DFT results

[PET-MAD-S 1.6 (machine-learned potential)] InCaLiF6 (space group #163): bulk modulus K = 62 GPa
[DFT-LDA] B2NP (space group P-6m2): bulk modulus K = 96 GPa
[r2SCAN+D3(BJ)] A-type Y2O3 (space group P-3m1): bulk modulus K = 155 GPa; vs measured: Y2O3 (C-type cubic bixbyite, Ia-3): bulk modulus 147 GPa (powder, high-pressure XRD)
[GGA-PBE] Be (space group P63/mmc): bulk modulus K = 140 GPa; vs measured: bulk modulus 114.3 GPa (single crystal, 300 K, Reuss value from measured single-crystal elastic constants)
[PET-OMat-S+D3(BJ) (machine-learned potential)] In2Sb2S3Te3 (space group #8): bulk modulus K = 36 GPa
[GFN1-xTB (tight binding)] SiGe (space group Imm2): bulk modulus K = 77 GPa
[GGA-PBEsol] anatase TiO2: bulk modulus K = 192 GPa; vs measured: bulk modulus 178 GPa (powder, high-pressure X-ray diffraction)
[PET-OMat-S (machine-learned potential)] Ru6GeSi (space group #123): bulk modulus K = 240 GPa
[GGA-PBEsol] hexagonal TaSi2: bulk modulus K = 197 GPa; vs measured: bulk modulus 192.5 GPa (295 K, resonant ultrasound spectroscopy)
[DFT-LDA] AgLi2Ge (space group #225): bulk modulus K = 66 GPa
[GGA-PBEsol] wurtzite InSb (space group #186): bulk modulus K = 43 GPa; vs measured: InSb (zincblende, F-43m): bulk modulus 47 GPa
[PET-OMat-S (machine-learned potential)] Cu2Ir (space group #164): bulk modulus K = 202 GPa
[MACE-MPA-0 (machine-learned potential)] AuCa6SiN2 (space group #225): bulk modulus K = 56 GPa
[GGA-PBEsol] Fe (space group #225): bulk modulus K = 297 GPa; vs measured: Fe (phase not stated): bulk modulus 168 GPa (single crystal, 77 K, from single-crystal elastic constants)
[PET-OMat-S (machine-learned potential)] Al8NbTa3 (space group #156): bulk modulus K = 138 GPa
[rigid-ion Morse (force field)] SnSiO4 (space group #69): bulk modulus K = 89 GPa